formula, symmetry, method, volume per atom [A^3/atom], lab value
marcasite FeS2, Pnnm, mBEEF, 13.4, volume 13.61 Å³/atom (diffraction)
zirconium tantalum silicide ZrTaSi2, "P21/m, monoclinic", PBEsol, 16.0, -
Ti-Ga-Hg compound Ti4Ga3Hg, "I4/mmm, tetragonal", MACE-MPA-0 (machine-learned potential), 16.5, -
Co-Au-Bi compound CoAuBi3, "P21/m, monoclinic", PBEsol, 23.8, -